Benchmark for fluorite CdF2

Direct gap: lab: 8.4 eV (smallest direct gap); 8.7 eV (smallest direct gap) | calculated: PBE0 6.35 eV; TPSS 3.94 eV; GW (G₀W₀@LDA) 6.35 eV; LDA (VWN) 3.21 eV; GW (G₀W₀@PBE) 6.16 eV; GW (G₀W₀@HSE06) 7.24 eV; GW (G₀W₀@PBEsol) 6.16 eV; LDA 3.33 eV; WC 3.43 eV; r2SCAN 4.24 eV; HSE06 5.80 eV; GLLB-SC 6.60 eV; mBJ 6.93 eV; optB86b-vdW 3.48 eV
Cohesive energy: lab: 229.8 kcal/mol, or 3.322 eV per atom | calculated: AFQMC on cohesion (with the RPA's size correction) 3.43 eV/atom; diffusion Monte Carlo, on the r²SCAN structure 3.39 eV/atom; AFQMC 3.427 eV/atom; diffusion Monte Carlo on cohesion (with LDA's fixed nodes) 3.45 eV/atom; AFQMC, on the r²SCAN structure 3.44 eV/atom; r2SCAN 3.44 eV/atom; r²SCAN+rVV10 3.56 eV/atom; RPA, on the r²SCAN structure 3.19 eV/atom; PBE 3.2 eV/atom
Band gap: lab: 8.0 eV (approximate); 7.8 eV (an indirect gap, at an unstated temperature) | calculated: r²SCAN+rVV10 3.77 eV; TM 2.98 eV; optB86b-vdW 2.98 eV; RPBE 2.93 eV; PBE 2.90 eV; GW (G₀W₀@PBEsol) 5.44 eV; PBE0 5.71 eV; GW (G₀W₀@HSE06) 6.45 eV; GW (G₀W₀@LDA) 5.58 eV; HSE06 5.21 eV; GW (G₀W₀@PBE) 5.43 eV; PBEsol 2.89 eV; BEEF-vdW 3.04 eV; mBJ 6.64 eV